HgH10C6O2 (P21/c): calculated and measured properties

### Volume
| source | value | notes |
|---|---|---|
| r2SCAN+rVV10 | 9.4 Å³/atom | calculated |
| lab | 10.07 Å³/atom | 173 K, diffraction |